Calculated properties

Compound, Symmetry, System, Functional, Remark, Debye temperature from elastic constants [K], experiment
GaVO4, Cmmm, -, DFT-HSE06, -, 713.0, -
monoclinic AsSb, "C2/m, monoclinic", -, DFT-r2SCAN, -, 211.2, -
orthorhombic Mo₅NbTa₆, "Immm, orthorhombic", -, DFT-PBEsol, -, 291.8, -
monoclinic GaIn₂Sb₃, "C2/c, monoclinic", -, PET-MAD-S 1.6 (machine-learned potential), -, 209.6, -
Zr2NbRh2, Immm, -, HISS, -, 284.9, -
orthorhombic La₃MgS, "Pmmm, orthorhombic", -, HISS, -, 185.1, -
tetragonal Co₂MoW, "P4/mmm, tetragonal", -, DFT-PBEsol, -, 461.9, -
tetragonal CdBeSi₂As₄, "I-4, tetragonal", -, DFT-r2SCAN, -, 375.9, -
tetragonal CuFeHf₂, "P4/mmm, tetragonal", -, HISS, -, 363.5, -
tetragonal AlAgSiSe₄, "I-4, tetragonal", -, DFT-PBEsol, -, 240.4, -
monoclinic TaZr₂C₂, "C2/c, monoclinic", -, DFT-PBEsol, -, 516.9, -
monoclinic PbGeAs₂O₈, "C2/m, monoclinic", -, DFT-r2SCAN, -, 400.9, -
tetragonal In₄C₂SSe, "I-4, tetragonal", -, DFT-PBEsol, -, 301.2, -
tetragonal Al₂In₂CaSrTe₈, "P422, tetragonal", -, DFT-r2SCAN, -, 174.3, -
tetragonal Bi₂Ba₅OSe, "P4/mmm, tetragonal", -, SG4, -, 181.6, -
tetragonal ZnV₂CrN, "P4/mmm, tetragonal", cell parameters taken from CrFe₂ZnN, DFT-PBEsol, -, 520.2, -
rhombohedral ZrScP₂, "R-3m, rhombohedral", -, DFT-PBEsol, -, 513.1, -
tetragonal Zn₄Lu, "I4/mmm, tetragonal", -, DFT-PBEsol, -, 251.1, -
orthorhombic AlNiAuMn, "Pmmm, orthorhombic", -, DFT (LDA), not the ground state, 370.7, -
Sr2Ga2Bi, Cmmm, -, DFT-PBEsol, -, 195.7, -
monoclinic SnAu₂Ba₂, "C2/c, monoclinic", -, DFT-PBEsol, -, 156.0, -
monoclinic Pb₂Cd₂KRb₃, "Pm, monoclinic", -, DFT-r2SCAN, -, 115.8, -
tetragonal Fr₂AsOF₅, "I4mm, tetragonal", -, DFT-PBEsol, doubtful: the cell isn't fully relaxed, 123.9, -
trigonal Pb₂CaS₃, "P-3m1, trigonal", -, WC, -, 269.9, -
hexagonal AgCaAs, "P-62m, hexagonal", -, SevenNet-l3i5 (machine-learned potential), -, 261.6, "Debye temperature 278 K (single crystal, calorimetric, low-temperature Cp/T fit with T^3 and T^5 terms)"
tetragonal Mn₅WZr₄, "P4/mmm, tetragonal", cell parameters taken from Ti₄WMn₅, DFT-PBEsol, -, 443.4, -
tetragonal Ca₄AsS₂Cl, "I4/mmm, tetragonal", -, DFT-r2SCAN, -, 402.8, -
orthorhombic B₆NP₅, "Pmm2, orthorhombic", -, PET-MAD-S 1.6 (machine-learned potential), -, 1003, -
monoclinic GaSc₄SeS₂, "P2/m, monoclinic", -, DFT-r2SCAN, -, 436.8, -
ScNi2TaO6, R3, -, DFT-PBEsol, -, 490.0, -
FeIr3, Pm-3m, on the lattice of UIr3, DFT-r2SCAN, -, 291.6, -
monoclinic Al₅Cu₄Ru, "C2/m, monoclinic", -, DFT-PBEsol, -, 478.3, -